## β-strontium disilicide, (110) surface plane, 4.7 Å thin film
PBE+D3 results
work function: 3.1 eV

## 1T-tantalum disulfide, nanosheet, 2 monolayers
r²SCAN+D3(BJ) results
work function: 5.1 eV
expt.: TaS2 (P-3m1): work function 5.2 eV

## Al4Ti in Immm, #71, (001) surface plane, 14.0 Å thin film
DFT-PBE results
work function: 4.6 eV

## Ag in Fm-3m, (001) surface, 10.1 Å film
DFT-r2SCAN results
work function: 4.1 eV
expt.: work function 4.64 eV (fcc, single crystal, (001) face)